Calculated properties

| Compound | Space group | Case | Theory | Remark | Result | expt. |
|---|---|---|---|---|---|---|
| K₃TaNb₂O₉ | #38 | - | MACE-MPA-0+D3(BJ) (machine-learned potential) | - | volume per atom 13 Å³ per atom | - |
| HfZrTi₂O₈ | #6 | neutral titanium vacancy (site 1 of 2), cell size N_atoms = 24 | DFT (PBEsol) | - | average outward relaxation of the first-neighbor shell around the defect 0.325 Å; largest atomic shift in the host crystal 1.134 Å | - |
| Zn₅S₃Se₂ | #160 | - | PET-MAD-S 1.6 (machine-learned potential) | - | formation energy -1.0 eV per atom | - |
| rock-salt ZrN | - | (110) slab, 8.1 Å thick film | AM05 | doubtful: it includes the strain energy of another functional's geometry | surface energy σ 3.0 J/m² | - |
| HfPtS2Se2 | Pm | - | rev-vdW-DF2 | - | formation energy -0.9 eV per atom | - |
| Cd5HgS5Se | P3m1 | neutral Cd vacancy (site 1 of 5), 36-atom cell | DFT (PBEsol) | doubtful: the moment doesn't fit the electron count, so bands are partly filled on this k-mesh | net spin magnetisation per cell 0.574 Bohr magnetons; largest on-site spin moment 0.063 Bohr magnetons | - |
| TiSnS₂Se₂ | #10 | 2D slab, 2 layers thick | DFT (PBEsol) | - | workfunction 5.9 eV | - |
| stage-1 LiC₆ | - | (10-10) slab, 11.2 Å thick film | r2SCAN meta-GGA | - | average DOS within approximately ±0.2 eV of the Fermi level 0.255 states/eV per atom | - |
| Na₃YCl₆ | #148 | (11-20) slab, 14.1 Å thick film | DFT (PBEsol) | - | electron affinity 2.5 eV | - |
| InGaSe2 | R3m | - | DFT-LDA | doubtful: the gap is so narrow that the bands may be inverted | hole conductivity effective mass (directional harmonic mean) 0.093 m0 | - |
| LaCuOS | #129 | (100) slab, 5.9 Å thick film | r2SCAN meta-GGA | - | electron affinity 2.5 eV | - |
| Ge₄SnSiN₈ | #160 | - | DFT (PBEsol) | - | ε(0) 17 | - |
| rhombohedral NaNbO₃ | #161 | nitrogen incorporated on the oxygen sublattice, 1 of 18 replaced | r2SCAN+D3(BJ)-ATM | - | net spin magnetisation per cell 1 Bohr magnetons; largest on-site spin moment 0.592 Bohr magnetons | - |
| Sb₂STe₂ | #160 | 2D slab, 3 layers thick | r2SCAN+rVV10 | doubtful | workfunction 5.8 eV | Sb2STe2 (R-3m): work function = 5 eV (single crystal, (0001) face, two-photon photoemission) |
| Si₂CGe | #160 | (11-20) slab, 5.3 Å thick film | MACE-MPA-0 (machine-learned potential) | - | surface energy σ 1.1 J/m² | - |
| TiVGe₄ | #22 | - | DFT (PBEsol) | - | average DOS within approximately ±0.4 eV of the Fermi level 0.469 states/eV per atom | - |
| Cd₆TeS₃Se₂ | #8 | - | DFT (PBE) | - | bulk modulus K 46 GPa | - |
| CdIn₂Se₄ | #39 | - | DFT (PBEsol) | - | volume per atom 28 Å³ per atom | - |
| CrFeO₃ | #155 | titanium incorporated on the chromium sublattice, 1 of 8 replaced | DFT (PBEsol) | doubtful: the moment doesn't fit the electron count, so bands are partly filled on this k-mesh | net spin magnetisation per cell 2.841 Bohr magnetons; largest on-site spin moment 3.337 Bohr magnetons | - |
| MnP | - | (001) surface slab, thickness ≈ 9 Å, Te substituted for the outermost P | DFT (PBEsol) | - | workfunction 4.4 eV | - |
| orthorhombic BaBr₂ | - | (001) slab, 9.9 Å thick film | PET-OMat-S (machine-learned potential) | - | surface energy σ 0.1 J/m² | - |
| TiMoN₂ | #164 | (10-10) slab, 7.4 Å thick film | vdW-DF-cx | doubtful: it includes the strain energy of another functional's geometry | surface energy σ 2.6 J/m² | - |
| GaAlO₃ | #161 | (11-20) slab, 4.9 Å thick film | PBEsol+D3(BJ) | - | ionization energy 6.9 eV | - |
| TaMoS₄ | #6 | 2D slab, 1L | PW91 | - | average DOS within approximately ±0.2 eV of the Fermi level 0.475 states/eV per atom | - |
| Ge₂BiSbTe₅ | #160 | arsenic incorporated on the tellurium sublattice (site 5 of 5), dopant: As, 5% | r2SCAN+rVV10 | - | unit cell dimension a 4.203 Å; unit cell dimension c 53.86 Å; mean distance between the dopant and its 3 nearest neighbours 2.579 Å; relative change in mean atomic volume -1.915 % | - |
| Sn₂Ge₃SiN₈ | #8 | - | HSE06 hybrid DFT | - | calculated largest energy gap near the Fermi level 2.436 eV; calculated E_gap (HOMO-LUMO) 2.436 eV | - |
| Ti₂GeSi₃ | #5 | (100) slab, 6.3 Å thick film | vdW-DF-cx | - | workfunction 4.3 eV | - |
| TiNiSi-type MnCoSi | - | (010) slab, 7.2 Å thick film | DFT (PBEsol) | - | average DOS within approximately ±0.2 eV of the Fermi level 0.682 states/eV per atom; spin polarization near the Fermi level -33.46 %; largest on-site spin moment 3.187 Bohr magnetons | - |
| Rh₃Te₄ | #12 | - | DFT (PBEsol) | - | minimum nearest-neighbour distance 2.606 Å | - |
| Li₂ZnGe | #216 | (110) slab, 6.5 Å thick film | DFT-LDA | - | workfunction 4.1 eV | - |
| PtNiCu₂ | #25 | - | MACE-MPA-0 (machine-learned potential) | - | bulk modulus K 168 GPa | - |
| ZrOS | #198 | - | r2SCAN meta-GGA | - | bulk modulus K 143 GPa | - |